Computed values

| Compound | Symmetry | Case | Functional | Remark | Result | expt. |
|---|---|---|---|---|---|---|
| InAs | P63mc | using the InP cell parameters | LDA | doubtful: the gap is so narrow that the bands may be inverted | electron effective mass 0.02 m_e | unstrained InAs (F-43m): electron mass 0.022 m_e |
| SrCaH4 | Pmn21 | - | SevenNet-l3i5 (machine-learned potential) | - | B0 43 GPa | - |